First-principles data

AlOsO4 (space group I41md); r2SCAN; volume 9.9 Å^3/atom
Pb2Pa2O7 (space group Cmmm); r2SCAN; volume 15.5 Å^3/atom
LiMgPtAl (space group F-43m); r2SCAN; volume 14.9 Å^3/atom
Hf2Ru5AlB2 (space group P4/mbm); r2SCAN; volume 13.2 Å^3/atom
HfPtZn2 (space group Cmcm); r2SCAN; volume 16.3 Å^3/atom
Mg2MnWO6 (space group R3); r2SCAN+U; volume 10.9 Å^3/atom
Ba2CuPuO6 (space group I4/m); r2SCAN+U; volume 14.5 Å^3/atom
beta-SrSi2; r2SCAN; volume 22.8 Å^3/atom; vs experiment: volume = 22.63 Å³/atom (diffraction)
Ag2TeSe (space group P1); r2SCAN+rVV10; volume 26.0 Å^3/atom
CsKPdH4 (space group I-4m2); r2SCAN; volume 22.2 Å^3/atom
CrPd6Cu3 (space group P21/m); r2SCAN; volume 13.9 Å^3/atom
Ca2AlOsO6 (space group P21/c); r2SCAN; volume 10.8 Å^3/atom
VFeRu3 (space group P-1); r2SCAN; volume 13.2 Å^3/atom
BaMn2Ti2O7 (space group Imm2); r2SCAN+U; volume 13.4 Å^3/atom
Ba6RhAu2In (space group R3); r2SCAN; volume 42.6 Å^3/atom
Ba2Au4In3Sn (space group P-4m2); r2SCAN; volume 26.4 Å^3/atom
MgAu8 (space group I4/mmm); r2SCAN; volume 17.4 Å^3/atom
Ta3SeBr7 (space group P3m1); r2SCAN+rVV10; volume 25.7 Å^3/atom
KRhO2 (space group R-3m); r2SCAN; volume 12.6 Å^3/atom
Bi2NiRuO8 (space group Cmmm); r2SCAN+U; volume 12.2 Å^3/atom
MnH2Br6 (space group C2/c); r2SCAN+U+rVV10; volume 25.6 Å^3/atom
Mg3Pd4Sb (space group R-3m); r2SCAN; volume 16.4 Å^3/atom
Mg2PtAg (space group P4/mmm); r2SCAN; volume 16.8 Å^3/atom
MnIrZn4 (space group Cmcm); r2SCAN; volume 13.8 Å^3/atom
ZrZnIn (space group Cmmm); r2SCAN; volume 19.6 Å^3/atom
BaMg2Ag3 (space group Cmcm); r2SCAN; volume 25.1 Å^3/atom
PtSi2 (space group Fm-3m); r2SCAN; volume 16.0 Å^3/atom
Tl3HfSb3Se8 (space group R-3m); r2SCAN+rVV10; volume 29.2 Å^3/atom
C20H19NO4S (space group P1); r2SCAN+rVV10; volume 9.5 Å^3/atom; vs experiment: volume = 9.92 Å³/atom (153 K, diffraction)
C16H20MnN8O6 (space group P-1); r2SCAN+rVV10; volume 9.1 Å^3/atom
Mg4CuAg2 (space group R-3m); r2SCAN; volume 19.0 Å^3/atom
Sr4Al3Sn (space group Pmm2); r2SCAN; volume 34.0 Å^3/atom